MnFe2Pt [Pmm2, orthorhombic], uniaxial strain ε = +1.5% along [010] / DFT (PBE) / calculated band gap 0.00 eV
ordered Mg0.5Zn0.5O [Pmc2_1, orthorhombic], same cell size and shape as CdZnO2 / WC / calculated band gap 1.61 eV; vs expt.: Mg0.5Zn0.5O (alloy): band gap = 4.5 eV (film, metastable solid solution)
ordered Sn0.5Ge0.1Si0.4 [Imm2, orthorhombic], under biaxial strain of -2% in the (001) plane / HSE06@PBE / calculated band gap 0.71 eV
AlTaO4 [C2/c, monoclinic], under biaxial strain of +2.25% in the (001) plane / HSE06@PBE / calculated band gap 5.44 eV
orthorhombic CaHfO3 / HSE06@PBE / calculated band gap 6.47 eV
inverse spinel MgGa2O4 [Imma, orthorhombic], uniaxial strain ε = -2.4% along [010] / HSE06@PBE / calculated band gap 4.57 eV
ordered Ga0.75Al0.25N [Pm, monoclinic], uniaxial strain ε = -1.2% along [010] / HSE06@PBE / calculated band gap 3.72 eV; vs expt.: Ga0.75Al0.25N (alloy, amorphous): optical gap = 4.1 eV (film, from transmission cutoff near 300 nm, UV-visible transmission)
Ga2PSb [P-4m2] / DFT (PBEsol) (remark: doubtful: the gap is so narrow that the bands may be crossed or inverted) / calculated band gap 0.09 eV
SrPbZr2O6 [Pmm2], +1.6% biaxial strain in the (010) plane / GW (G0W0 from PBEsol) / calculated band gap 4.46 eV
ordered In0.5Ga0.5N [Pmc2_1, orthorhombic], uniaxial strain ε = -0.75% along [010] / PBE+D4 / calculated band gap 0.55 eV; vs expt.: In0.5Ga0.5N (alloy, wurtzite, P63mc): band gap = 1.75 eV (film, 295 K, optical absorption)
CuInSe2 [P-4m2, tetragonal], P = 2 GPa / SCAN / calculated band gap 0.00 eV; vs expt.: CuInSe2 (phase not stated) at ambient pressure: band gap = 1.03 eV (single crystal, listed with 7.7 K photoluminescence data)
ZnI2O6 [P2_1, monoclinic], under biaxial strain of +0.75% in the (001) plane / PBE0@PBE / calculated band gap 5.51 eV; vs expt.: unstrained ZnI2O6 (P21): optical gap = 3.9 eV (at room temperature, by optical absorption)
Pb2HfNbO6 [I4mm, tetragonal], P = 5 GPa / DFT (PBEsol) / calculated band gap 0.00 eV
SiC [P-6m2] / DFT (PBEsol) / calculated band gap 0.38 eV; vs expt.: SiC (α (hexagonal), P63mc): band gap = 3.0 eV
ScB5N6 [P-62m] / DFT-LDA / calculated band gap 2.24 eV
ordered MgS0.5Se0.5 [P3m1, trigonal] / HSE06 hybrid DFT / calculated band gap 3.89 eV
LiC [Immm, orthorhombic] / GW (G0W0 from PBE) / calculated band gap 5.47 eV
In3GaP3Sb [Pmm2, orthorhombic] / HSE06 hybrid DFT / calculated band gap 0.57 eV
LaBiAl2O6 [P-3m1, trigonal] / HSE06@PBE / calculated band gap 3.27 eV
ordered W0.5Mo0.5Te2 [Cm, monoclinic] / rev-vdW-DF2 / calculated band gap 0.81 eV
Cd4HgZnS6 [Cm] / HSE06@PBE / calculated band gap 1.67 eV
ZnGeN2 [R-3m, rhombohedral] / TPSS / calculated band gap 0.90 eV; vs expt.: ZnGeN2 (Pna21): band gap = 3.42 eV (powder)
La2ScInO6 [P2_1/c, monoclinic] / LDA (VWN) / calculated band gap 3.38 eV
SnSiO4 [Pmn21], +1.2% biaxial strain in the (001) plane / DFT (PBE) / calculated band gap 1.57 eV